Q: What does r2SCAN+U+rVV10 give for CdMn2WO6 (space group R3)?
A: The formation enthalpy is -1.99 eV/atom.

Q: What does r²SCAN give for Ni12Co8Sc3P6 (space group Fm-3m, No. 225)?
A: The formation enthalpy is -0.54 eV/atom.

Task: estimate the r2SCAN+rVV10 result for LaCu3O2(CO3) (space group Pcca).
Answer: formation enthalpy -1.64 eV/atom

Q: What does r²SCAN give for CaSr4Si2 (space group C2/m, No. 12)?
A: The formation enthalpy is -0.41 eV/atom.

Q: What does r2SCAN+rVV10 give for Sn2SbO6 (space group P-1, No. 2) (nonmagnetic calculation)?
A: The formation enthalpy is -1.80 eV/atom.

In experiments on CsH (Fm-3m), the formation enthalpy is -54.2 kJ/mol (at 298 K, from a table of recommended values).
Task: estimate the r2SCAN+rVV10 result for CsH (space group Pm-3m, No. 221).
Answer: formation enthalpy -0.30 eV/atom

Task: estimate the r²SCAN result for Fe2Ni4Ca2K3O16 (space group P-3m1, No. 164).
Answer: formation enthalpy -1.57 eV/atom

Task: estimate the r2SCAN+rVV10 result for SnPtS2 (space group Pc, No. 7).
Answer: formation enthalpy -0.39 eV/atom

Q: What does r²SCAN give for Mn3Ni2O8 (space group P-1, No. 2)?
A: The formation enthalpy is -1.78 eV/atom.

Task: estimate the r2SCAN+rVV10 result for Li2MgAs2 (space group Cm).
Answer: formation enthalpy -0.68 eV/atom

Task: estimate the r²SCAN result for Ru2CaO5 (space group Immm, No. 71).
Answer: formation enthalpy -1.46 eV/atom

Task: estimate the r2SCAN+rVV10 result for VNbTe2 (space group P2/c, No. 13).
Answer: formation enthalpy -0.41 eV/atom